Computed values

We ran revPBE on Hf3Si2 [P4/mbm] and found that its volume is 18.4 Å³ per atom. When LaAuSb2 [P4/nmm] is calculated with revPBE, the volume is 27.1 Å³ per atom. Measurements on LaAuSb2 (P4/nmm) find a volume of 25.66 Å³/atom (diffraction). We ran AM05 on La5Si3 [I4/mcm] and found that its volume is 26.6 Å³ per atom. Experiment gives it a volume of 28.05 Å³/atom (diffraction). We ran HSEsol on α-TiAu and found that its volume is 16.3 Å³ per atom. Measurements on TiAu (Pm-3m) find a volume of 17.23 Å³/atom (diffraction). When KZn4(BO3)3 [P2/c] is calculated with optB88-vdW, the volume is 12.7 Å³ per atom. As measured, it has a volume of 12.70 Å³/atom (diffraction). When cubic spinel ZnGa2O4 is calculated with HSE06+D3, the volume is 10.1 Å³ per atom. When euclase (BeAlSiO4(OH)) is calculated with optB88-vdW, the volume is 8.8 Å³ per atom. Experimentally, it has a volume of 8.67 Å³/atom (diffraction). We ran r2SCAN+D3 on 1T-HfTe2 [P-3m1] and found that its volume is 30.9 Å³ per atom. We ran revTPSS on CrS [C2/c] and found that its volume is 15.1 Å³ per atom. When CrS (P63/mmc) is measured, the volume is 14.81 Å³/atom (diffraction). When Dy3Ga5O12 [Ia-3d] is calculated with r2SCAN+D3, the volume is 11.4 Å³ per atom. Experiment gives Dy3Ga5O12 (Ia-3d) a volume of 11.65 Å³/atom (300 K, diffraction). We ran LAK on KAg11V4O16 [Pbca] and found that its volume is 15.4 Å³ per atom. When LiNb3O8 [P2_1/c] is calculated with RPBE, the volume is 12.3 Å³ per atom. In experiments on LiNb3O8 (P21/c), the volume is 11.40 Å³/atom (diffraction). We ran revTPSS on AgTaO3 [R3c] and found that its volume is 12.1 Å³ per atom. As measured, it has a volume of 12.10 Å³/atom (diffraction). When LuAu2 [I4/mmm] is calculated with r2SCAN+D4, the volume is 19.6 Å³ per atom. We ran PET-OMat (a learned potential that was trained on PBE), at its own relaxed structure and not DFT's on α-CdSO4 and found that its volume is 13.1 Å³ per atom. When CdSO4 (Pmn21) is measured, the volume is 12.12 Å³/atom (diffraction). We ran DFT-r2SCAN on Ba3Er2P4S16 [Pbcn] and found that its volume is 25.1 Å³ per atom. Experimentally, it has a volume of 24.56 Å³/atom (293 K, diffraction). When perovskite SmScO3 is calculated with r2SCANh, the volume is 12.6 Å³ per atom. Experimentally, it has a volume of 12.70 Å³/atom (diffraction). When stannite-type Cu2ZnSnSe4 is calculated with DFT-r2SCAN, the volume is 23.1 Å³ per atom. Measurements on it find a volume of 22.93 Å³/atom (diffraction). We ran revPBE+D3 on rock-salt NiO (remark: D3 may have made this false) and found that its volume is 9.1 Å³ per atom. In the lab, NiO (Fm-3m) shows a volume of 9.08 Å³/atom (diffraction). When CoF2 [P4_2/mnm] is calculated with PET-OMATPES (a learned potential that was trained on r2SCAN), at its own relaxed structure and not DFT's, the volume is 11.5 Å³ per atom. In experiments on it, the volume is 11.69 Å³/atom (diffraction). When chalcopyrite LiInTe2 [I-42d] is calculated with rVV10, the volume is 34.2 Å³ per atom. We ran PET-OMat (a learned potential that was trained on PBE), at its own relaxed structure and not DFT's on Na2Te [Fm-3m] and found that its volume is 32.9 Å³ per atom. Measurements on it find a volume of 32.60 Å³/atom (diffraction). We ran SCAN on Na5Al3F14 [P4/mnc] and found that its volume is 11.2 Å³ per atom. Experiment gives Na5Al3F14 (P4/mnc) a volume of 11.63 Å³/atom (diffraction). We ran LAK on cubic Tl2Cd2(SO4)3 and found that its volume is 15.1 Å³ per atom. When Tl2Cd2(SO4)3 (P213) is measured, the volume is 14.89 Å³/atom (295 K, diffraction). We ran revPBE on KYbSiS4 [P21] and found that its volume is 27.1 Å³ per atom. In experiments on it, the volume is 24.10 Å³/atom (298 K, diffraction). We ran PBEsol, at 300 K with vibrations, on the crystal relaxed again in that on diamond-cubic Ge [Fd-3m] and found that its volume is 23.0 Å³ per atom. Experimentally, Ge (Fd-3m) has a volume of 22.64 Å³/atom (298 K, diffraction). When Co2Al5 [P6_3/mmc] is calculated with r2SCAN+rVV10, the volume is 13.4 Å³ per atom. In the lab, Co2Al5 (P63/mmc) shows a volume of 13.67 Å³/atom (diffraction). When IrGe [Pnma] is calculated with optB86b-vdW, the volume is 15.8 Å³ per atom. When IrGe (Pnma) is measured, the volume is 15.37 Å³/atom (diffraction). When cubic BaSnO3 is calculated with vdW-DF2, the volume is 15.4 Å³ per atom. As measured, it has a volume of 13.87 Å³/atom (diffraction). We ran r2SCANh on post-perovskite CaPtO3 and found that its volume is 11.3 Å³ per atom. When CaPtO3 (Cmcm) is measured, the volume is 11.40 Å³/atom (diffraction). When KAsSe2 [Cc] is calculated with rev-vdW-DF2, the volume is 30.5 Å³ per atom. Experiment gives KAsSe2 (P1) a volume of 30.79 Å³/atom (diffraction). When HgSO4 [Pmn2_1] is calculated with DFT-PBEsol, the volume is 12.8 Å³ per atom. As measured, it has a volume of 12.59 Å³/atom (diffraction).